CrGe₂ in I4/mmm, lattice fixed to that of CrSi₂ by r²SCAN (remark: without LO-TO splitting) => highest phonon wavenumber at q = 0 (without LO–TO splitting) 363 1/cm
BaZnOSe in P3m1 by PET-MAD-S 1.6 (machine-learned potential) (remark: without LO-TO splitting) => highest phonon wavenumber at q = 0 (without LO–TO splitting) 533 1/cm
1T-NbTe2 in P-3m1, +2.25% uniaxial strain along [11-20], other dimensions held by rVV10 (remark: without LO-TO splitting) => highest phonon wavenumber at q = 0 (without LO–TO splitting) 239 1/cm; vs experiment: unstrained NbTe2 (monoclinic distorted 1T, C2/m): highest zone-centre phonon 254.1 cm⁻¹ (Raman spectroscopy)
Mg3Zr2 in R-3m, +3% biaxial strain in the (0001) plane by HSE06 (remark: without LO-TO splitting) => highest phonon wavenumber at q = 0 (without LO–TO splitting) 239 1/cm